DFT results

Within HSE06 hybrid DFT, Sb2O2BrI in P4mm is found to have a calculated band-gap energy of 1.93 eV.
Within DFT-LDA, a sheet of Fe2AsCl in P4mm (2 layers) is found to have a net magnetic moment μ of 1.17 μB/atom.
Within PET-OMat-S (machine-learned potential), LiNaGe4N6 in Cm, no. 8 is found to have an atomic volume of 12.0 Å^3/atom.
Cu4Ni in C2/m, no. 12 was studied in DFT-LDA, where its lattice parameter a equals 8.207 Å, its lattice constant b equals 2.476 Å, its unit-cell edge length c equals 6.066 Å, its density equals 9.687 g/cm3, its nearest-neighbor distance averaged over all atoms equals 2.459 Å and its interaxial angle β in the conventional cell equals 119.5 °.
YScN2 in P4/mmm, no. 123 was studied in DFT (PBE) (remark: doubtful: the gap is so narrow that the bands may be crossed or inverted), where its calculated minimum direct energy gap equals 0.066 eV.
Within PBEsol+D3, HP3-silicon disulfide (remark: doubtful: it relaxed to a cell whose proportions differ from the given one's by over 8%) is found to have a compression modulus of 35 GPa.
the (110) sphalerite-type cadmium selenide surface (10.9 Å thick film) was studied in HSE06@PBE, where its electron affinity equals 4.27 eV. As measured, CdSe (wurtzite, P63mc) has an electron affinity of 4.95 eV (300 K).
B substituting for C in Na2PdC2 in P-3m1 (1 in 12) was studied in r2SCAN meta-GGA, where its calculated highest occupied to lowest unoccupied eigenvalue gap equals 0.000 eV.
Within WC, Ga2BiScO6 in R3, no. 146 is found to have an E_form of -2.13 eV per atom.
Within r²SCAN+SOC, Pt2MoSi3 in Pmc21, no. 26 is found to have a density of states within about 0.4 eV of the Fermi energy of 0.193 states/eV per atom.
the (11-20) HfSiC2 surface in R3m, no. 160 (9.9 Å thick film) was studied in DFT-LDA, where its calculated band-gap energy equals 0.72 eV.
Within r2SCAN meta-GGA, the (010) AlInB2Sb4 surface in Cm, no. 8 (8.1 Å thick film) (remark: doubtful: it includes the strain energy of another functional's geometry) is found to have a surface energy σ of 0.35 J/m².
Within DFT (PBEsol), the (110) HgMgS2 surface in P4/mmm, no. 123 (10.9 Å thick film) (remark: doubtful: it includes the strain energy of another functional's geometry) is found to have a surface energy σ of 0.37 J/m².
Within DFT (PBEsol), a (001) film of GaN (about 8 Å thick, with Ti for the outermost Ga) is found to have a nearest-neighbor distance averaged over all atoms of 2.105 Å, a thickness d from the bottommost to the topmost atom of 6.501 Å and a nearest-neighbour distance from a substitution site to the rest of the slab of 2.098 Å.
A neutral vacant Ge site in PdPtGeSi in Pmc21, no. 26 (32-atom supercell) was studied in r2SCAN meta-GGA, where its density of states within about 0.4 eV of the Fermi energy equals 0.240 states/eV per atom.
Within DFT (PBE), zinc blende gallium arsenide in F-43m, no. 216 (remark: doubtful) is found to have a density of 5.057 g/cm3. Experiment gives it a density of 5.3161 g/cm³ (298 K, given as specific gravity).
Within DFT (PBEsol), CuLuS2 in P3m1, no. 156 is found to have a calculated band-gap energy of 1.20 eV.
the (010) TiGeO4 surface in Cmmm, no. 65 (6.5 Å thick film) was studied in DFT (PBE), where its surface energy σ equals 0.57 J/m².
rutile HfO2 in P42/mnm was studied in RPBE, where its calculated band-gap energy equals 4.09 eV. Measurements on HfO2 (phase not stated) find a band gap of 5.8 eV.
Within DFT (PBE), the (11-20) Al3GaAs4 surface in P-3m1, no. 164 (7.5 Å thick film) is found to have a work function φ of 5.24 eV.
Within DFT (PBEsol), the (010) surface of TaVO5 in P21/m (7.4 Å film) is found to have an electron affinity of 4.92 eV.
Within DFT (PBE), HfNbTi2O8 in Cmm2 is found to have a largest atomic spin magnetic moment of 0.341 μ_B.
A freestanding sheet of CdCl2 (cadmium chloride) in P-4m2, no. 115 (layer count 2) was studied in PBEsol+D3(BJ), where its calculated minimum direct energy gap equals 3.334 eV. As measured, bulk CdCl2 (R-3m) has a band gap of 6.4 eV (single crystal, near-normal-incidence reflectance).
Pb2Si3Ge5 in I-4m2, no. 119 was studied in r2SCAN meta-GGA, where its atomic volume equals 25.0 Å^3/atom.